* In₄TeSe₂S (P3m1): PBE+D3(BJ) volume per atom 30 Å3/atom
* SrAlSi (P-6m2): DFT (PBEsol) volume per atom 24 Å3/atom
* CaCH₂S₃Cl (C2/m): SevenNet-0 (machine-learned potential) (remark: doubtful: it relaxed to a cell whose proportions differ from the given one's by over 8%) volume per atom 20 Å3/atom
* hafnium disulphide (Pa3̄): PBE+D3(BJ) volume per atom 20 Å3/atom
* tungsten mononitride (P6₃mc): SevenNet-0 (machine-learned potential) volume per atom 12 Å3/atom; vs measured: WN (P-6m2): volume 10.23 Å³/atom (diffraction)
* ZrVSe4 (P4/mmm): PET-OMat-S (machine-learned potential) volume per atom 22 Å3/atom
* InGaS₂ (I222): DFT (PBE) volume per atom 24 Å3/atom
* Na₂PbSnO₄ (P6̄m2), 10 GPa: DFT (PBE) volume per atom 15 Å3/atom
* Co2CuNi (Cmmm): MACE-MPA-0 (machine-learned potential) volume per atom 11 Å3/atom
* hafnium titanate (P4̄m2), 12 GPa: r2SCAN meta-GGA volume per atom 10 Å3/atom
* In2NP (P3m1), +1.6% biaxial strain in the (10-10) plane: PET-OMat-S (machine-learned potential) volume per atom 21 Å3/atom
* LiVO₂ (R3̄m): PET-OMAD-S (machine-learned potential) volume per atom 8 Å3/atom
* YCr₆Ge₆ (P6/mmm), uniaxial strain ε = -0.5% along [0001]: DFT (PBEsol) volume per atom 14 Å3/atom
* ThTc₂Si₂ (I4/mmm), +0.8% biaxial strain parallel to (001): r2SCAN meta-GGA volume per atom 18 Å3/atom
* D022 titanium trialuminide: DFT (PBE) volume per atom 16 Å3/atom
* Sr2TiHfO6 (Fm-3m): MACE-MPA-0 (machine-learned potential) volume per atom 13 Å3/atom
* tin antimonide (P6/mmm), 3 GPa: DFT-LDA volume per atom 26 Å3/atom; vs measured: SnSb (Fm-3m) at ambient pressure: volume 28.79 Å³/atom (diffraction)
* PbTi₂SnO₆ (P4/mmm): DFT (PBE) volume per atom 12 Å3/atom
* silicon dioxide (P6₂22): DFT-LDA volume per atom 13 Å3/atom; vs measured: volume 13.23 Å³/atom (diffraction)
* tetragonal lead titanium oxide: rev-vdW-DF2 volume per atom 13 Å3/atom; vs measured: volume 12.68 Å³/atom (298 K, diffraction)
* cubic scandium mononitride: DFT (PBE) volume per atom 12 Å3/atom; vs measured: volume 10.94 Å³/atom (diffraction)
* wurtzite aluminum nitride: AM05 volume per atom 11 Å3/atom; vs measured: volume 10.43 Å³/atom (diffraction)
* NaCdSb (Pnma), +1.2% biaxial strain parallel to (100): SevenNet-0 (machine-learned potential) volume per atom 28 Å3/atom
* KBiHf₂O₆ (P4/mmm): r2SCAN meta-GGA volume per atom 14 Å3/atom